Computed values

## Y3AlO6 (Cm), at 4 GPa
PET-OMAD-S+D3(BJ) (machine-learned potential) results
volume: 13.1 Å3/atom

## BGaAl2Sb4 (Cm)
r²SCAN results
volume: 26.3 Å3/atom

## La3NbO7 (Cmcm)
MACE-MPA-0+D3(BJ) (machine-learned potential) results
volume: 14.9 Å3/atom
experimental value: volume = 15.01 Å³/atom (diffraction)

## InNbO2 (R-3m)
GGA-PBEsol results
volume: 14.1 Å3/atom

## Sn3Si5 (P3m1)
GGA-PBE results
volume: 25.6 Å3/atom

## NaSr2SiI (P4mm), under uniaxial strain of +2% in the [001] direction
GGA-PBEsol results
volume: 42.8 Å3/atom

## TiWRu3Ni3 (Pmm2), +3% (100) biaxial strain
GGA-PBEsol results
volume: 13.0 Å3/atom

## Ca3Ag3PAs2 (P-6)
PET-OMat-S (machine-learned potential) results
volume: 21.3 Å3/atom

## SrGeAs2 (P3m1)
PBE+D3(BJ) results
volume: 31.2 Å3/atom

## Rb2CsScF6 (I4/m), +1.2% (110) biaxial strain
GGA-PBEsol results
volume: 20.5 Å3/atom

## TiW3 (Cmmm)
SevenNet-0 (machine-learned potential) results
volume: 16.2 Å3/atom

## LaPd (Cmcm)
r²SCAN results
volume: 25.6 Å3/atom

## ordered Sn0.25Ge0.25Si0.5O2 (P1), under uniaxial strain of +1.6% in the [001] direction
GGA-PBE results
volume: 17.8 Å3/atom

## Li2BiNbO6 (R-3), at 2 GPa
r²SCAN results
volume: 11.0 Å3/atom

## MnRhNiGe (F-43m)
RPBE results
volume: 13.8 Å3/atom

## MgZnO2 (C2/m), -1.5% biaxial strain in the (001) plane
GGA-PBEsol results
volume: 9.4 Å3/atom